We ran r²SCAN on BaCaZn<sub>2</sub>Sn<sub>2</sub> [Imm2, orthorhombic] (pressurized to 2 GPa) and found that its volume is 27.4 Å^3/atom.
When UPd2Pb2 [I4/mmm, no. 139] is calculated with GGA-PBEsol, the volume is 22.7 Å^3/atom.
When LiCuIn2Se2S2 [C2] is calculated with GGA-PBEsol, the volume is 23.2 Å^3/atom.
When ZrHf<sub>2</sub>SiC<sub>4</sub> [R3m, rhombohedral] is calculated with r²SCAN, the volume is 11.6 Å^3/atom.
We ran rev-vdW-DF2 on Re2MoTe6 [C2/m] and found that its volume is 24.8 Å^3/atom.
When CoPt3 [P4/mmm] is calculated with WC, the volume is 14.1 Å^3/atom. When CoPt3 (Pm-3m) is measured, the volume is 14.06 Å³/atom (diffraction).
We ran PET-OMAD-S (machine-learned potential) on Bi<sub>5</sub>SeS<sub>4</sub> [Immm, orthorhombic] and found that its volume is 25.1 Å^3/atom.
When Ag4InGaAl2S8 [Amm2, no. 38] is calculated with GGA-PBEsol, the volume is 21.4 Å^3/atom.
When MgCd<sub>7</sub>O<sub>8</sub> [Cm, monoclinic] is calculated with r²SCAN, the volume is 15.8 Å^3/atom.
When TaTiNb<sub>4</sub>Ge<sub>4</sub> [P4/m, tetragonal] ((110) in-plane biaxial strain of +0.75%) is calculated with PET-MAD-S 1.6 (machine-learned potential), the volume is 16.7 Å^3/atom.
We ran MACE-MPA-0 (machine-learned potential) on Sc<sub>10</sub>Sb<sub>3</sub>P<sub>5</sub>Te<sub>2</sub> [Amm2, orthorhombic] and found that its volume is 22.3 Å^3/atom.
When Mg2NbO3 [C2/m] is calculated with r²SCAN, the volume is 9.9 Å^3/atom.
We ran rev-vdW-DF2 on β-TeO2 [Pbca] and found that its volume is 15.2 Å^3/atom. Experimentally, it has a volume of 15.36 Å³/atom (diffraction).
We ran vdW-DF3-opt2 on Pt<sub>3</sub>Pd<sub>2</sub>Cu [P-3m1, trigonal] (pressurized to 9 GPa) and found that its volume is 14.1 Å^3/atom.
We ran DFT-LDA on SnGe<sub>3</sub>Se<sub>3</sub>Te [Pm, monoclinic] and found that its volume is 23.6 Å^3/atom.
We ran vdW-DF3-opt1 on Kr [P63/mmc] and found that its volume is 42.2 Å^3/atom.
When Ag<sub>2</sub>Cu<sub>2</sub>O<sub>3</sub> [I4<sub>1</sub>/amd, tetragonal] (pressurized to 3 GPa) is calculated with SevenNet-l3i5 (machine-learned potential), the volume is 13.4 Å^3/atom. As measured, Ag2Cu2O3 (I41/amd) at ambient pressure has a volume of 13.22 Å³/atom (diffraction).
When Sr<sub>5</sub>Bi<sub>2</sub>OTe [P4/mmm, tetragonal] (pressurized to 1.5 GPa) is calculated with GGA-PBEsol, the volume is 31.3 Å^3/atom.
We ran MACE-MPA-0 (machine-learned potential) on In<sub>4</sub>Pb [P-3m1, trigonal] and found that its volume is 28.5 Å^3/atom.
When TaCo<sub>7</sub> [Fm-3m, cubic] is calculated with OFR2, the volume is 11.2 Å^3/atom.
We ran GGA-PBEsol on Sr3Pd3Ga2Sn [Amm2] and found that its volume is 22.2 Å^3/atom.
When MgZn<sub>5</sub>S<sub>4</sub>Te<sub>2</sub> [R3, rhombohedral] is calculated with SevenNet-l3i5 (machine-learned potential), the volume is 23.9 Å^3/atom.
When Nb<sub>4</sub>Au [Fmmm, orthorhombic] (-1.2% axial strain in the [001] direction) is calculated with r²SCAN, the volume is 17.7 Å^3/atom.
When Hf3Pd2In3 [P-62m] is calculated with r²SCAN, the volume is 20.0 Å^3/atom.